Mg2Ir5ZnB2 [P4/mbm] | r2SCAN | volume per atom 12.9 Å3/atom
Ba12MoSn4P11 [P1] | r²SCAN+rVV10 | volume per atom 31.5 Å3/atom
Hf2Ta4C5 [C2] | r2SCAN | volume per atom 12.5 Å3/atom
Sr16Sn7PoO32 [P2/m] | r²SCANh | volume per atom 15.1 Å3/atom
MgZnNiO3 [P3m1] | HSE06 | volume per atom 9.4 Å3/atom
YO(O2) [C2/m] | r²SCAN+rVV10 | volume per atom 14.3 Å3/atom
delta-CaTeO3 | r²SCAN+rVV10 | volume per atom 16.8 Å3/atom; vs expt.: CaTeO3 (P-1): volume 16.45 Å³/atom (275 K, diffraction)
Zr6Ge2Si9P [Cmcm] | r2SCAN | volume per atom 17.1 Å3/atom
BaPtBi [F-43m] | r²SCAN+rVV10 | volume per atom 30.9 Å3/atom
Hg9Zn11Se16S4 [I-4] | r²SCAN+rVV10 | volume per atom 24.4 Å3/atom
Ba10La2Cu3O6N6 [Immm] | r2SCAN | volume per atom 20.7 Å3/atom
L12 CoNi3 [Pm-3m] | r2SCAN | volume per atom 10.7 Å3/atom
YGa3 [Pm-3m] | r2SCAN | volume per atom 19.2 Å3/atom
Ca3CrO5 [P4/nmm] | r²SCAN+U | volume per atom 14.5 Å3/atom
CuZnPS4 [I-4] | r2SCAN | volume per atom 19.9 Å3/atom
Co4Ga3Sn [Im-3m] | r²SCAN+rVV10 | volume per atom 12.4 Å3/atom
PdV2O6 [Pbam], no spin | r²SCAN+U+rVV10 | volume per atom 12.9 Å3/atom
ReRuAlSi2 [Cmcm] | r2SCAN | volume per atom 13.1 Å3/atom
CaCdSi2P4 [Pc] | HSE06 | volume per atom 22.4 Å3/atom
YNb3O6 [P-62m] | r2SCAN | volume per atom 12.8 Å3/atom
Ac4SbSi2O8F [P21/m] | r2SCAN | volume per atom 17.9 Å3/atom
ordered In0.625Ga0.375N [P-4] | r2SCAN | volume per atom 13.9 Å3/atom
NiFeTi2O6 [P-1] | r²SCAN+U | volume per atom 10.4 Å3/atom
Ni8Zn3GeSi12 [P1] | r2SCAN | volume per atom 13.2 Å3/atom